Simulation summary

[DFT (r2SCAN)] Sn2Pb2SeTe3 [No. 6]: harmonic mean of the directional hole effective masses = 0.223 mₑ
[DFT (PBE)] CuS [P42/mmc], +0.5% uniaxial strain along [110]: average volume per atom = 18.4 Å³/atom [lab value: unstrained CuS (P63/mmc): volume = 17.04 Å³/atom (diffraction)]
[PET-MAD-S 1.6 (machine-learned potential)] YGaN2 [No. 166] (remark: without LO-TO splitting): highest Γ-point phonon frequency = 626 1/cm
[rev-vdW-DF2] AlB2P3 [No. 63]: a-axis lattice constant = 3.384 Å, unit-cell edge length b = 18.32 Å, unit-cell parameter c = 6.929 Å, calculated density = 2.188 g/cm3, mean nearest-neighbor separation = 1.919 Å, min. B–1NN distance = 1.850 Å
[DFT (r2SCAN)] Mg4GeSiO8 [No. 216], cell parameters taken from Mg4PbSiO8: calculated lowest direct bandgap = 3.892 eV
[PET-OMat-S (machine-learned potential)] Chevrel phase Mo6InS8, -2.25% (0001) biaxial strain: average volume per atom = 18.3 Å³/atom
[PET-OMat-S (machine-learned potential)] TaSi2 (tantalum disilicide) [No. 180], cell parameters taken from TaGe2: wavenumber of the lowest-lying optical phonon at the Brillouin zone centre (negative if imaginary) = 92.27 1/cm
[PBE+D3(BJ)] Sb2Se3 (antimony triselenide) [No. 62], uniaxial [010] strain of +1.5%: calculated lowest direct bandgap = 0.794 eV [lab value: unstrained Sb2Se3 (Pnma): smallest direct gap = 1.22 eV]